Relaxed structures from a DFT study of Ag on Si's site in ZrSiO4 (I41/amd)

They can include metastable forms and reference structures, such as a clean host or a free molecule. Learned potentials proposed many of the starting structures, and made any amorphous part.

A periodic cell (1 Ag, 64 O, 15 Si and 16 Zr atoms, charge +3), relaxed in HSE06 with forces of up to 0.14 eV/Å left:
96
Lattice="6.6226 -6.6226 5.988 6.6226 6.6226 5.988 -6.6226 -6.6226 5.988" pbc="T T T"
O -1.191 -1.585 2.625
O 1.199 -1.571 2.63
Si 0.002 -1.618 3.74
Zr 3.421 1.575 3.877
O 3.32 -2.912 4.16
O 3.351 -0.489 4.184
O 0.012 -2.859 4.791
O -0.046 -0.434 4.845
Zr 0.022 -4.955 5.245
Si 3.312 -1.705 5.249
O 4.566 -5.069 5.631
O -4.616 -5.144 5.682
O 2.121 -4.971 5.658
O -2.125 -4.934 5.671
O 4.588 1.627 5.705
O 2.152 1.618 5.777
O 2.099 -1.688 6.333
O 4.542 -1.667 6.303
O 6.547 -3.55 6.573
Si -3.344 -5.082 6.704
Si 3.348 -5 6.725
Zr -0.003 -1.664 6.732
Zr 6.583 -1.439 6.739
Si 3.384 1.628 6.808
Zr 6.624 4.82 6.756
O -0.016 -6.17 7.121
O 0.003 -3.74 7.137
O 6.637 0.515 7.179
O 6.632 2.878 7.167
O -3.249 -6.224 7.83
O 3.303 -6.2 7.822
O -3.642 -3.818 7.772
O 3.372 -3.791 7.819
O 3.399 0.411 7.865
O 3.389 2.854 7.856
Ag 7.584 -4.304 8.02
Zr -3.294 -8.31 8.228
Zr 3.308 -8.293 8.225
O 5.83 -5.24 8.178
Si -0.018 -4.962 8.194
Zr 3.297 -1.685 8.247
Si 6.631 1.694 8.28
O -1.207 -8.249 8.617
O 1.229 -8.182 8.599
O 5.414 -1.675 8.622
O 7.818 -1.716 8.623
O -1.218 -1.634 8.68
O 1.206 -1.625 8.684
O 1.176 -4.978 9.298
O -1.214 -4.925 9.281
O 5.426 1.672 9.347
O 7.851 1.669 9.325
O 5.389 -5.132 9.356
O 8.012 -5.198 9.588
Si 0.018 -8.201 9.659
Zr 3.165 -5.004 9.735
Si 6.609 -1.677 9.723
Zr 3.344 1.624 9.737
Zr 9.912 1.633 9.719
Si -0.005 -1.632 9.76
O 3.293 -2.909 10.14
O 9.961 -2.906 10.125
O 9.915 -0.468 10.129
O 3.264 -9.521 10.16
O 3.318 -7.081 10.156
O 3.332 -0.47 10.161
O 0.084 -9.545 10.584
O 6.614 -2.943 10.732
O -0.022 -7.043 10.794
O 0.006 -2.881 10.809
O 6.629 -0.462 10.793
O -0.015 -0.453 10.922
Zr -0.039 -11.595 10.966
Si 3.284 -8.302 11.233
Zr 0.018 -4.938 11.207
Si 3.308 -1.693 11.226
Si 9.944 -1.692 11.21
Zr 6.708 -4.986 11.318
O 2.08 -4.979 11.648
O 4.534 -4.975 11.597
O 4.49 -8.349 12.337
O 2.052 -8.242 12.292
O 2.085 -1.673 12.306
O 4.531 -1.705 12.291
O 8.728 -1.707 12.284
O 11.165 -1.669 12.293
Si 3.337 -4.972 12.697
Zr 6.627 -1.638 12.686
O 6.624 -6.192 13.124
O 6.654 -3.738 13.125
O 3.308 -6.189 13.782
O 3.31 -3.769 13.785
Zr 3.326 -8.229 14.22
Si 6.642 -4.967 14.162
O 5.406 -4.986 15.214
O 7.856 -5.015 15.231

A periodic cell (1 Ag, 64 O, 15 Si and 16 Zr atoms, charge +2, net moment 1 μB), relaxed in HSE06 with forces of up to 0.11 eV/Å left:
96
Lattice="6.6226 -6.6226 5.988 6.6226 6.6226 5.988 -6.6226 -6.6226 5.988" pbc="T T T"
O -1.197 -1.603 2.628
O 1.19 -1.562 2.631
Si -0.004 -1.63 3.745
O 1.418 1.33 3.692
Zr 3.417 1.578 3.899
O 3.292 -2.905 4.142
O 3.377 -0.491 4.186
O 0.018 -2.878 4.781
O -0.071 -0.46 4.869
Zr 0.028 -4.959 5.228
Si 3.298 -1.71 5.243
O 4.559 -5.035 5.628
O -4.583 -5.123 5.654
O 2.119 -4.966 5.653
O -2.114 -4.915 5.683
O 4.591 1.635 5.714
O 2.158 1.648 5.824
O 2.086 -1.679 6.329
O 4.517 -1.693 6.301
Zr 6.594 -1.577 6.615
Si -3.347 -5.061 6.71
Si 3.348 -4.991 6.721
O 6.635 -3.627 6.693
Zr 6.618 4.806 6.75
Zr -0.005 -1.661 6.753
Si 3.4 1.639 6.828
O -0.008 -6.153 7.101
O 0.009 -3.728 7.14
O 6.64 0.45 7.148
O 6.637 2.845 7.172
O -3.265 -6.225 7.814
O 3.3 -6.198 7.81
O -3.668 -3.825 7.794
O 3.361 -3.792 7.823
O 3.401 0.416 7.875
O 3.422 2.864 7.872
Ag 7.562 -4.405 8.119
Zr -3.298 -8.302 8.215
Zr 3.299 -8.288 8.222
O 5.838 -5.379 8.227
Si -0.02 -4.953 8.189
Zr 3.312 -1.682 8.242
Si 6.638 1.621 8.255
O -1.221 -8.178 8.547
O 1.22 -8.16 8.569
O 5.402 -1.691 8.61
O 7.826 -1.744 8.605
O -1.22 -1.612 8.692
O 1.204 -1.598 8.695
O 1.178 -4.971 9.289
O -1.223 -4.919 9.267
O 5.435 1.634 9.338
O 7.858 1.631 9.309
O 5.372 -5.175 9.388
Si -0.012 -8.162 9.61
Zr 3.165 -4.996 9.73
Si 6.608 -1.695 9.687
Zr 9.927 1.636 9.72
Si -0.006 -1.588 9.782
Zr 3.346 1.628 9.751
O 3.33 -7.075 10.147
O 3.278 -2.907 10.134
O 9.97 -2.905 10.128
O 9.909 -0.467 10.128
O 3.275 -9.51 10.155
O 3.327 -0.467 10.16
O -0.031 -9.421 10.579
O -0.029 -6.993 10.743
O 6.618 -2.96 10.71
O 0.002 -2.862 10.813
O 6.636 -0.482 10.772
O -0.013 -0.413 10.945
Zr -0.017 -11.452 11.018
Si 3.306 -8.294 11.225
Zr 0.023 -4.949 11.214
Si 3.297 -1.693 11.217
Si 9.945 -1.689 11.207
Zr 6.718 -4.998 11.332
O 2.088 -4.977 11.644
O 4.535 -4.972 11.6
O 4.501 -8.358 12.34
O 2.077 -8.225 12.273
O 2.081 -1.679 12.305
O 4.526 -1.712 12.266
O 8.728 -1.714 12.275
O 11.161 -1.666 12.295
Si 3.341 -4.972 12.698
Zr 6.622 -1.631 12.657
O 6.632 -6.177 13.15
O 6.643 -3.721 13.124
O 3.322 -6.189 13.78
O 3.309 -3.767 13.781
Zr 3.308 -8.237 14.214
Si 6.642 -4.937 14.181
O 5.408 -4.95 15.229
O 7.862 -4.945 15.243

A periodic cell (1 Ag, 64 O, 15 Si and 16 Zr atoms, charge +1), relaxed in HSE06 with forces of up to 0.30 eV/Å left:
96
Lattice="6.6226 -6.6226 5.988 6.6226 6.6226 5.988 -6.6226 -6.6226 5.988" pbc="T T T"
O 1.187 -1.618 2.63
O -1.212 -1.674 2.659
Si -0.001 -1.656 3.748
Zr 3.405 1.609 3.852
O 3.307 -2.899 4.146
O 3.304 -0.478 4.156
O 0.009 -2.902 4.79
O 0.021 -0.5 4.881
Zr 0.016 -4.967 5.229
Si 3.28 -1.686 5.228
O 4.528 -5.082 5.585
O -4.619 -5.015 5.725
O -2.134 -4.971 5.656
O 2.11 -4.957 5.656
O 4.601 1.624 5.703
O 2.155 1.614 5.826
O 2.089 -1.702 6.337
O 4.506 -1.601 6.27
Zr 6.575 -1.571 6.57
Si -3.343 -5.003 6.743
Si 3.353 -4.995 6.712
O 6.348 -3.579 6.688
Zr 0.004 -1.663 6.752
Si 3.403 1.633 6.811
Zr 6.609 4.831 6.77
O 0.001 -6.161 7.097
O -0.004 -3.734 7.143
O 6.676 0.44 7.154
O 6.629 2.848 7.159
O -3.313 -6.208 7.82
O 3.301 -6.202 7.798
O -3.387 -3.777 7.82
O 3.403 -3.78 7.794
O 3.4 0.421 7.88
O 3.418 2.865 7.859
Zr -3.309 -8.286 8.211
Zr 3.302 -8.288 8.224
O 6.025 -5.655 8.24
Si 0.016 -4.962 8.195
Ag 7.293 -4.186 8.191
Zr 3.314 -1.675 8.234
Si 6.636 1.627 8.245
O 1.219 -8.171 8.548
O -1.225 -8.182 8.557
O 7.808 -1.961 8.612
O 5.397 -1.628 8.608
O -1.208 -1.594 8.697
O 1.213 -1.601 8.699
O -1.174 -4.956 9.29
O 1.232 -4.957 9.27
O 5.43 1.631 9.324
O 7.853 1.65 9.305
O 5.392 -5.287 9.421
Si 0.001 -8.165 9.597
Zr 3.287 -4.994 9.709
O 8.032 -5.049 9.69
Si 6.585 -1.713 9.695
Zr 3.335 1.634 9.748
Zr 9.921 1.632 9.709
Si 0.006 -1.577 9.788
O 3.282 -7.092 10.143
O 3.301 -2.888 10.126
O 9.872 -0.477 10.113
O 3.278 -9.517 10.161
O 10.023 -2.899 10.157
O 3.286 -0.451 10.168
O 0.019 -9.419 10.575
O -0.001 -6.996 10.728
O 6.682 -0.476 10.742
O 6.53 -2.926 10.767
O 0 -2.846 10.819
O -0.001 -0.402 10.948
Zr -0.039 -11.446 11.054
Si 3.298 -8.298 11.229
Zr 0.044 -4.939 11.188
Si 3.287 -1.682 11.217
Si 9.948 -1.677 11.214
Zr 6.691 -5.028 11.282
O 2.1 -4.965 11.632
O 4.534 -4.98 11.615
O 2.078 -8.274 12.295
O 4.517 -8.314 12.317
O 2.072 -1.685 12.305
O 4.511 -1.67 12.274
O 8.727 -1.721 12.271
O 11.163 -1.63 12.304
Zr 6.618 -1.652 12.648
Si 3.331 -4.979 12.701
O 6.641 -3.729 13.128
O 6.63 -6.187 13.15
O 3.303 -6.201 13.779
O 3.313 -3.767 13.782
Zr 3.347 -8.292 14.219
Si 6.648 -4.946 14.181
O 5.414 -4.952 15.237
O 7.859 -4.954 15.259

A periodic cell (1 Ag, 64 O, 15 Si and 16 Zr atoms, net moment 1 μB), relaxed in HSE06 with forces of up to 0.18 eV/Å left:
96
Lattice="6.6226 -6.6226 5.988 6.6226 6.6226 5.988 -6.6226 -6.6226 5.988" pbc="T T T"
O 1.194 -1.612 2.649
O -1.225 -1.621 2.684
Zr 3.292 1.662 3.729
Si 0 -1.643 3.752
O 3.307 -2.852 4.153
O 3.293 -0.428 4.172
O -0.001 -2.889 4.798
O 0.08 -0.49 4.891
Zr -0.007 -4.967 5.234
Si 3.317 -1.65 5.24
O -4.484 -5.057 5.58
O 4.529 -4.924 5.646
O -2.085 -4.972 5.674
O 2.096 -4.945 5.682
O 2.087 1.647 5.679
O 4.519 1.664 5.65
O 2.123 -1.707 6.344
O 4.546 -1.645 6.3
Si -3.331 -4.974 6.719
Si 3.329 -4.985 6.738
Zr 0.008 -1.674 6.736
Zr 6.652 -1.594 6.655
Si 3.31 1.649 6.736
Zr 6.61 4.979 6.743
O 6.974 -3.637 6.815
O 6.517 -6.144 6.956
O -0.007 -6.179 7.135
O -0.007 -3.753 7.145
O 6.6 0.462 7.163
O 6.607 2.891 7.17
O -3.36 -6.168 7.823
O 3.297 -6.205 7.801
O -3.354 -3.748 7.786
O 3.336 0.423 7.803
O 3.315 2.862 7.815
O 3.458 -3.795 7.851
Zr -3.331 -8.266 8.228
Zr 3.3 -8.285 8.229
Si -0.024 -4.968 8.217
Ag 6.245 -4.594 8.229
Zr 3.318 -1.669 8.23
Si 6.618 1.673 8.243
O -1.238 -8.204 8.613
O 1.204 -8.236 8.603
O 5.445 -1.816 8.608
O -1.213 -1.667 8.645
O 1.226 -1.687 8.656
O 7.855 -1.646 8.658
O -1.242 -4.956 9.289
O 1.186 -4.952 9.297
O 5.402 1.658 9.314
O 7.829 1.656 9.324
O 7.794 -4.871 9.503
O 5.286 -5.32 9.643
Si -0.013 -8.217 9.671
Si 0 -1.661 9.723
Si 6.635 -1.681 9.722
Zr 3.324 1.64 9.724
Zr 9.925 1.667 9.749
Zr 3.244 -5.002 9.804
O 3.247 -7.086 10.146
O 9.949 -2.87 10.135
O 3.359 -0.475 10.115
O 3.303 -9.511 10.156
O 3.293 -2.896 10.16
O 9.947 -0.434 10.169
O -0.027 -9.449 10.693
O 0.002 -7.017 10.771
O -0.015 -2.869 10.809
O 6.576 -2.88 10.814
O 0.001 -0.438 10.781
O 6.592 -0.447 10.775
Zr 0.034 -11.557 11.142
Si 3.315 -8.288 11.223
Zr -0.036 -4.937 11.224
Si 3.3 -1.668 11.22
Si 9.936 -1.664 11.224
Zr 6.583 -5.008 11.306
O 2.044 -4.976 11.676
O 4.476 -4.947 11.754
O 4.537 -8.277 12.291
O 2.113 -8.219 12.301
O 4.503 -1.659 12.306
O 8.706 -1.673 12.279
O 11.142 -1.678 12.312
O 2.076 -1.642 12.287
Zr 6.605 -1.654 12.696
Si 3.244 -4.96 12.777
O 6.617 -6.195 13.171
O 6.605 -3.737 13.159
O 3.264 -6.178 13.844
O 3.23 -3.735 13.834
Zr 3.312 -8.273 14.218
Si 6.609 -4.959 14.218
O 5.387 -4.955 15.276
O 7.844 -4.967 15.264

A periodic cell (1 Ag, 64 O, 15 Si and 16 Zr atoms, charge -1), relaxed in HSE06 with forces of up to 0.11 eV/Å left:
96
Lattice="6.6226 -6.6226 5.988 6.6226 6.6226 5.988 -6.6226 -6.6226 5.988" pbc="T T T"
O 1.201 -1.613 2.648
O -1.236 -1.619 2.695
Si 0.002 -1.643 3.74
Zr 3.199 1.665 3.758
O 3.306 -2.857 4.151
O 3.292 -0.436 4.175
O 0.004 -2.889 4.793
O 0.089 -0.495 4.883
Zr -0.004 -4.971 5.235
Si 3.321 -1.657 5.238
O -4.48 -5.066 5.588
O 4.518 -4.919 5.639
O -2.085 -4.977 5.679
O 2.093 -4.951 5.684
O 4.527 1.66 5.669
O 2.101 1.627 5.755
O 2.128 -1.708 6.34
O 4.547 -1.653 6.298
Zr 6.656 -1.607 6.646
Si -3.331 -4.977 6.73
Si 3.327 -4.989 6.739
Zr 0.012 -1.676 6.724
Zr 6.607 5.072 6.714
O 6.972 -3.626 6.813
Si 3.341 1.642 6.769
O 6.497 -6.183 6.938
O -0.011 -6.184 7.139
O -0.009 -3.762 7.138
O 6.605 0.46 7.168
O 6.606 2.898 7.166
O -3.36 -6.175 7.824
O 3.293 -6.213 7.795
O 3.451 -3.798 7.849
O -3.356 -3.739 7.775
O 3.371 0.412 7.83
O 3.337 2.859 7.84
Zr -3.336 -8.26 8.227
Zr 3.309 -8.286 8.229
Si -0.037 -4.972 8.225
Ag 6.196 -4.546 8.229
Zr 3.326 -1.677 8.229
Si 6.621 1.685 8.235
O -1.237 -8.214 8.616
O 1.206 -8.242 8.604
O 5.448 -1.812 8.609
O -1.211 -1.69 8.62
O 1.238 -1.722 8.63
O 7.862 -1.641 8.664
O -1.25 -4.955 9.293
O 1.189 -4.958 9.292
O 5.41 1.659 9.32
O 7.833 1.659 9.321
O 7.833 -4.853 9.521
O 5.274 -5.318 9.645
Si -0.011 -8.23 9.674
Si 0.007 -1.692 9.69
Si 6.639 -1.679 9.721
Zr 3.324 1.637 9.737
Zr 9.932 1.666 9.744
Zr 3.255 -5.006 9.812
O 3.24 -7.092 10.143
O 9.95 -2.862 10.138
O 3.36 -0.481 10.119
O 3.3 -9.516 10.166
O 3.301 -2.897 10.161
O 9.952 -0.43 10.17
O -0.022 -9.463 10.69
O 0.021 -0.452 10.704
O 0.006 -7.026 10.772
O -0.011 -2.877 10.791
O 6.573 -2.87 10.82
O 6.595 -0.444 10.774
Zr 0.028 -11.607 11.182
Si 3.315 -8.289 11.223
Zr -0.046 -4.927 11.222
Si 3.306 -1.672 11.223
Si 9.933 -1.661 11.224
Zr 6.633 -5.002 11.265
O 2.053 -4.981 11.675
O 4.489 -4.952 11.758
O 4.541 -8.274 12.281
O 2.119 -8.212 12.304
O 4.508 -1.659 12.308
O 8.702 -1.676 12.278
O 11.134 -1.682 12.31
O 2.084 -1.641 12.283
Zr 6.606 -1.661 12.701
Si 3.256 -4.963 12.774
O 6.627 -6.208 13.171
O 6.616 -3.742 13.162
O 3.269 -6.181 13.843
O 3.239 -3.736 13.832
Zr 3.313 -8.283 14.219
Si 6.619 -4.97 14.217
O 5.391 -4.966 15.273
O 7.856 -4.978 15.265

A periodic cell (1 Ag, 64 O, 15 Si and 16 Zr atoms, charge -2, net moment 1 μB), relaxed in HSE06 with forces of up to 0.17 eV/Å left:
96
Lattice="6.6226 -6.6226 5.988 6.6226 6.6226 5.988 -6.6226 -6.6226 5.988" pbc="T T T"
O -1.239 -1.618 2.698
O 1.208 -1.623 2.658
Si 0.001 -1.65 3.737
Zr 3.178 1.656 3.778
O 3.307 -2.864 4.161
O 3.304 -0.446 4.175
O 0.002 -2.899 4.788
O 0.082 -0.509 4.887
Zr 0.001 -4.975 5.234
Si 3.316 -1.66 5.239
O -4.465 -5.058 5.584
O -2.075 -4.975 5.684
O 2.099 -4.959 5.679
O 4.522 -4.926 5.653
O 4.533 1.659 5.68
O 2.1 1.638 5.787
O 2.12 -1.694 6.333
O 4.536 -1.659 6.303
Zr 6.649 -1.637 6.619
Si -3.325 -4.976 6.734
Si 3.326 -4.982 6.748
Zr 0.009 -1.678 6.719
Zr 6.616 5.094 6.693
O 6.981 -3.581 6.774
Si 3.348 1.648 6.78
O 6.589 -6.223 6.912
O -0.001 -6.184 7.135
O 0.001 -3.766 7.138
O 6.616 0.456 7.163
O 6.608 2.892 7.169
O -3.351 -6.182 7.814
O 3.298 -6.213 7.792
O 3.389 -3.779 7.841
O -3.357 -3.735 7.772
O 3.372 0.418 7.839
O 3.354 2.867 7.85
Zr -3.341 -8.256 8.227
Zr 3.313 -8.275 8.234
Si -0.027 -4.976 8.23
Ag 6.166 -4.517 8.229
Zr 3.326 -1.678 8.23
Si 6.625 1.676 8.23
O -1.242 -8.194 8.593
O 1.205 -8.234 8.592
O -1.219 -1.706 8.609
O 1.23 -1.723 8.62
O 5.428 -1.743 8.618
O 7.862 -1.649 8.667
O -1.243 -4.959 9.291
O 1.193 -4.968 9.297
O 5.414 1.648 9.32
O 7.834 1.65 9.325
O 7.871 -4.943 9.547
Si -0.019 -8.219 9.653
O 5.23 -5.33 9.685
Si 0.001 -1.7 9.678
Si 6.631 -1.677 9.711
Zr 3.327 1.64 9.741
Zr 3.285 -4.999 9.842
Zr 9.938 1.664 9.752
O 3.223 -7.097 10.142
O 9.945 -2.862 10.14
O 3.344 -0.472 10.126
O 3.299 -9.516 10.171
O 3.307 -2.886 10.157
O 9.951 -0.434 10.169
O -0.056 -9.462 10.639
O 0.01 -0.451 10.671
O 0.001 -7.026 10.76
O -0.01 -2.884 10.779
O 6.577 -2.874 10.805
O 6.607 -0.45 10.779
Zr 0.042 -11.599 11.21
Si 3.313 -8.286 11.223
Zr 6.624 -5.016 11.238
Zr -0.041 -4.932 11.224
Si 3.309 -1.668 11.221
Si 9.933 -1.662 11.224
O 2.053 -4.976 11.687
O 4.489 -4.918 11.808
O 4.542 -8.274 12.276
O 2.123 -8.196 12.305
O 2.093 -1.654 12.283
O 4.514 -1.658 12.298
O 8.705 -1.679 12.278
O 11.133 -1.675 12.307
Zr 6.607 -1.667 12.692
Si 3.245 -4.954 12.795
O 6.623 -6.21 13.172
O 6.619 -3.736 13.166
O 3.261 -6.18 13.855
O 3.22 -3.732 13.854
Zr 3.301 -8.286 14.213
Si 6.617 -4.968 14.217
O 5.385 -4.969 15.27
O 7.859 -4.973 15.263

A periodic cell (1 Ag, 64 O, 15 Si and 16 Zr atoms, charge -3), relaxed in HSE06:
96
Lattice="6.6226 -6.6226 5.988 6.6226 6.6226 5.988 -6.6226 -6.6226 5.988" pbc="T T T"
O -1.242 -1.63 2.704
O 1.214 -1.638 2.664
Si 0.003 -1.661 3.735
Zr 3.164 1.655 3.789
O 3.301 -2.869 4.168
O 3.319 -0.451 4.176
O 0 -2.912 4.786
O 0.098 -0.533 4.894
Zr 0.01 -4.985 5.236
Si 3.314 -1.663 5.241
O -4.443 -5.06 5.578
O -2.063 -4.975 5.685
O 2.1 -4.975 5.666
O 4.519 -4.925 5.66
O 4.54 1.657 5.69
O 2.101 1.655 5.802
O 2.114 -1.676 6.328
O 4.525 -1.674 6.312
Zr 6.643 -1.681 6.62
Si -3.313 -4.975 6.736
Zr 0.011 -1.679 6.723
Zr 6.617 5.107 6.682
Si 3.317 -4.974 6.75
O 7.064 -3.561 6.759
Si 3.353 1.658 6.785
O 6.658 -6.25 6.905
O 0.008 -6.189 7.137
O 0.015 -3.77 7.142
O 6.637 0.451 7.15
O 6.614 2.884 7.17
O -3.339 -6.187 7.806
O 3.295 -6.21 7.787
O 3.278 -3.756 7.821
O -3.342 -3.732 7.769
O 3.362 0.426 7.841
O 3.365 2.877 7.855
Zr -3.344 -8.252 8.23
Zr 3.311 -8.266 8.233
Si -0.014 -4.983 8.237
Ag 6.002 -4.371 8.233
Zr 3.321 -1.672 8.229
Si 6.631 1.663 8.222
O -1.247 -8.191 8.583
O 1.202 -8.246 8.597
O -1.228 -1.717 8.603
O 1.223 -1.711 8.619
O 5.405 -1.633 8.637
O 7.86 -1.646 8.673
O -1.235 -4.965 9.288
O 1.198 -4.989 9.309
O 5.419 1.635 9.317
O 7.838 1.64 9.321
O 7.898 -5.002 9.554
Si -0.031 -8.225 9.651
O 5.208 -5.441 9.71
Si -0.01 -1.704 9.674
Si 6.623 -1.669 9.708
Zr 3.327 1.64 9.736
Zr 3.331 -4.994 9.838
Zr 9.949 1.661 9.754
O 3.197 -7.105 10.136
O 3.324 -2.874 10.144
O 9.939 -2.86 10.143
O 3.325 -0.463 10.133
O 3.298 -9.517 10.177
O 9.95 -0.435 10.164
O -0.098 -9.472 10.625
O -0.011 -0.452 10.657
O -0.006 -7.038 10.759
O -0.007 -2.891 10.769
O 6.573 -2.871 10.799
O 6.622 -0.452 10.792
Si 3.308 -8.282 11.223
Zr 6.625 -5.032 11.186
Zr -0.029 -4.945 11.223
Si 3.313 -1.665 11.218
Si 9.932 -1.659 11.223
Zr 0.057 -11.599 11.261
O 2.064 -4.968 11.687
O 4.498 -4.858 11.821
O 4.545 -8.267 12.267
O 2.131 -8.181 12.313
O 2.101 -1.672 12.282
O 4.518 -1.653 12.292
O 8.707 -1.677 12.281
O 11.132 -1.665 12.305
Zr 6.611 -1.678 12.693
Si 3.251 -4.939 12.795
O 6.617 -6.21 13.168
O 6.626 -3.73 13.172
O 3.275 -6.174 13.846
O 3.214 -3.726 13.866
Zr 3.293 -8.285 14.213
Si 6.618 -4.969 14.218
O 5.38 -4.973 15.263
O 7.86 -4.973 15.266

The host's own cell (ZrSiO4), relaxed in DD-RSH-CAM with the lattice held:
{"group": "I4_1/amd", "origin": 2, "cell": {"a": 6.623, "c": 5.988}, "sites": [["O", "16h", 0, 0.0676, 0.6951], ["Si", "4a", 0, 0.25, 0.875], ["Zr", "4b", 0, 0.25, 0.375]]}

A periodic cell (1 Ag, 64 O, 15 Si and 16 Zr atoms, charge +3), relaxed in DD-RSH-CAM with forces of up to 0.15 eV/Å left:
96
Lattice="6.6226 -6.6226 5.988 6.6226 6.6226 5.988 -6.6226 -6.6226 5.988" pbc="T T T"
O -1.179 -1.565 2.608
O 1.193 -1.587 2.621
O 1.465 1.427 3.647
Si 0.003 -1.608 3.729
Zr 3.482 1.568 3.912
O 3.295 -2.901 4.149
O 3.361 -0.492 4.186
O 0 -2.838 4.782
O -0.044 -0.407 4.815
Zr 0.018 -4.956 5.224
Si 3.293 -1.706 5.243
O 4.521 -5.052 5.607
O 2.103 -4.972 5.648
O -4.615 -5.086 5.706
O -2.133 -4.948 5.66
O 4.591 1.62 5.726
O 2.167 1.619 5.809
O 2.085 -1.674 6.322
O 4.506 -1.675 6.305
Si -3.335 -5.085 6.704
Si 3.324 -4.993 6.711
Zr -0.007 -1.663 6.741
Zr 6.567 -1.562 6.658
Zr 6.626 4.771 6.735
O 6.39 -3.725 6.815
Si 3.393 1.63 6.829
O -0.012 -6.155 7.11
O -0.01 -3.74 7.134
O 6.64 0.44 7.156
O 6.635 2.817 7.165
O -3.258 -6.233 7.812
O 3.319 -6.184 7.813
O -3.574 -3.834 7.792
O 3.333 -3.794 7.806
O 3.39 0.422 7.882
O 3.404 2.852 7.868
O 5.846 -5.156 8.148
Ag 7.698 -4.286 8.109
Zr -3.29 -8.314 8.215
Zr 3.303 -8.29 8.22
Si -0.017 -4.956 8.184
Zr 3.294 -1.679 8.245
Si 6.631 1.614 8.257
O -1.2 -8.239 8.594
O 1.219 -8.199 8.598
O 7.81 -1.765 8.609
O 5.407 -1.686 8.619
O -1.213 -1.625 8.685
O 1.194 -1.619 8.687
O 5.383 -4.972 9.244
O 1.172 -4.974 9.285
O -1.196 -4.939 9.281
O 5.437 1.634 9.334
O 7.843 1.631 9.309
Si 0.008 -8.212 9.656
Zr 3.138 -4.99 9.719
Si 6.605 -1.692 9.702
Zr 3.339 1.632 9.744
Zr 9.909 1.637 9.712
Si -0.006 -1.614 9.772
O 3.318 -7.075 10.15
O 3.289 -2.901 10.131
O 9.968 -2.909 10.136
O 9.907 -0.479 10.122
O 3.292 -9.501 10.153
O 3.313 -0.472 10.168
O 0.021 -9.444 10.683
O 6.62 -2.959 10.712
O -0.022 -7.027 10.766
O 0.004 -2.879 10.805
O 6.634 -0.492 10.783
O -0.017 -0.436 10.925
Zr -0.054 -11.504 11.004
Si 3.294 -8.294 11.227
Zr 0.034 -4.971 11.217
Si 3.304 -1.695 11.22
Si 9.944 -1.694 11.208
Zr 6.726 -4.977 11.358
O 2.1 -4.979 11.641
O 4.541 -4.978 11.573
O 2.07 -8.275 12.288
O 4.493 -8.323 12.331
O 2.093 -1.697 12.302
O 4.526 -1.709 12.276
O 8.734 -1.704 12.282
O 11.156 -1.68 12.291
Si 3.357 -4.974 12.684
Zr 6.627 -1.628 12.686
O 6.631 -6.173 13.145
O 6.654 -3.743 13.128
O 3.326 -6.183 13.769
O 3.327 -3.78 13.772
Zr 3.329 -8.22 14.217
Si 6.644 -4.951 14.186
O 5.416 -4.953 15.234
O 7.842 -4.957 15.26

A periodic cell (1 Ag, 64 O, 15 Si and 16 Zr atoms, charge +3), relaxed in DD-RSH-CAM with forces of up to 0.13 eV/Å left:
96
Lattice="6.6226 -6.6226 5.988 6.6226 6.6226 5.988 -6.6226 -6.6226 5.988" pbc="T T T"
O -1.184 -1.596 2.622
O 1.194 -1.587 2.627
Si 0.003 -1.62 3.736
Zr 3.441 1.571 3.892
O 3.317 -2.904 4.16
O 3.358 -0.494 4.185
O 0.01 -2.852 4.79
O -0.038 -0.44 4.838
Zr 0.02 -4.959 5.244
Si 3.312 -1.704 5.247
O 4.56 -5.052 5.631
O -4.624 -5.121 5.685
O 2.128 -4.975 5.656
O -2.144 -4.942 5.668
O 4.587 1.626 5.713
O 2.165 1.616 5.787
O 2.106 -1.686 6.329
O 4.532 -1.663 6.302
O 6.537 -3.582 6.629
Si -3.356 -5.083 6.702
Si 3.348 -4.999 6.725
Zr -0.003 -1.668 6.728
Zr 6.581 -1.437 6.701
Zr 6.624 4.797 6.748
Si 3.387 1.629 6.816
O -0.013 -6.162 7.117
O -0.004 -3.749 7.133
O 6.636 0.507 7.172
O 6.632 2.858 7.166
O -3.264 -6.224 7.818
O 3.314 -6.191 7.821
O -3.649 -3.834 7.778
O 3.363 -3.796 7.815
O 3.399 0.42 7.871
O 3.393 2.848 7.861
Ag 7.608 -4.318 8.062
Zr -3.287 -8.308 8.223
Zr 3.305 -8.29 8.222
O 5.842 -5.189 8.225
Si -0.016 -4.962 8.189
Zr 3.299 -1.686 8.248
Si 6.63 1.678 8.275
O -1.195 -8.253 8.61
O 1.221 -8.196 8.595
O 5.422 -1.683 8.614
O 7.811 -1.721 8.615
O -1.213 -1.635 8.675
O 1.199 -1.631 8.679
O 1.173 -4.973 9.29
O -1.204 -4.932 9.278
O 5.434 1.663 9.344
O 7.841 1.66 9.323
O 5.39 -5.088 9.377
O 8.039 -5.186 9.613
Si 0.02 -8.223 9.661
Zr 3.16 -5.003 9.736
Si 6.61 -1.681 9.713
Zr 3.345 1.628 9.736
Zr 9.904 1.638 9.72
Si -0.006 -1.633 9.754
O 3.291 -2.902 10.139
O 9.966 -2.901 10.128
O 9.92 -0.474 10.129
O 3.272 -9.512 10.16
O 3.31 -7.086 10.154
O 3.323 -0.476 10.162
O 0.069 -9.504 10.639
O 6.622 -2.937 10.729
O -0.018 -7.036 10.773
O 0.004 -2.877 10.805
O 6.627 -0.475 10.786
Zr -0.046 -11.58 10.942
O -0.016 -0.453 10.903
Si 3.284 -8.3 11.23
Zr 0.024 -4.941 11.199
Si 3.306 -1.694 11.224
Si 9.947 -1.692 11.209
Zr 6.71 -4.986 11.33
O 2.086 -4.978 11.647
O 4.523 -4.979 11.607
O 4.482 -8.338 12.335
O 2.06 -8.247 12.291
O 2.089 -1.684 12.301
O 4.522 -1.704 12.287
O 8.738 -1.7 12.282
O 11.162 -1.676 12.29
Si 3.332 -4.972 12.701
Zr 6.629 -1.635 12.684
O 6.627 -6.185 13.123
O 6.652 -3.748 13.116
O 3.302 -6.182 13.785
O 3.306 -3.777 13.787
Zr 3.321 -8.224 14.219
Si 6.641 -4.964 14.156
O 5.412 -4.978 15.207
O 7.842 -4.999 15.228
